Computed values

At the PBEsol level, In₂AlN₃ [No. 156] shows a conduction-band effective mass of 0.06 mₑ.

At the PBE+D3(BJ) level, In₃GaTe₂Se₂ [No. 156] (-3% uniaxial strain along [1-100]) shows an a of 4.037 angstrom, a unit cell dimension c of 16.93 angstrom, a density of 5.639 g/cm3, a mean nearest-neighbor separation of 2.685 angstrom, a minimum first-shell distance around Ga of 2.621 angstrom and a largest Ga–ligand distance in the first coordination shell of 2.686 angstrom.

At the PBE level, YGaN₂ [No. 115] (+0.75% uniaxial strain along [001]) shows an average transverse strain of -0.296 %.

At the r²SCAN+rVV10 level, 2H-molybdenum ditelluride (+1.5% uniaxial strain along [11-20]) shows a cell volume per atom of 26.0 Å^3/atom. When unstrained MoTe2 (P63/mmc) is measured, the volume is 24.96 Å³/atom (diffraction).

At the GW (G0W0@PBE) level, MoSeTe [No. 186] (-1.6% biaxial strain in the (0001) plane) shows a calculated minimum direct energy gap of 1.508 eV.

At the PBEsol level, theta-tantalum nitride (at 6 GPa) shows a volume strain ε_V of -1.584 %.

At the PBEsol+D3 level, Zn₆SeS₂Te₃ [No. 157] (remark: without LO-TO splitting) shows a highest phonon wavenumber at q = 0 (without LO–TO splitting) of 328 1/cm.

At the SevenNet-l3i5 (machine-learned potential) level, Sr₂HfSnO₆ [No. 83] shows a C44 of 88.53 GPa, a Hill-averaged Poisson ratio of 0.253, an isotropic aggregate V_P of 6.312 km/s, a polycrystalline shear wave velocity of 3.631 km/s and a θ_D from elastic constants of 499.5 K.

At the PBEsol level, rutile tin dioxide [No. 136] (remark: without LO-TO splitting) shows a highest phonon wavenumber at q = 0 (without LO–TO splitting) of 688 1/cm. In the lab, it shows a highest zone-centre phonon of 781 cm⁻¹ (Raman).

According to r2SCAN, MnP-type chromium phosphide has a DOS within ~0.2 eV of E_F of 0.725 states/eV per atom.

According to PBE, LiCo6P4 [P-6m2] (-2% biaxial strain in the (11-20) plane) has a cell volume per atom of 10.9 Å^3/atom.

At the LDA level, a sheet of PbHgSe2 (-0.75% biaxial strain in its plane) (remark: doubtful) shows an ionization potential of 5.58 eV.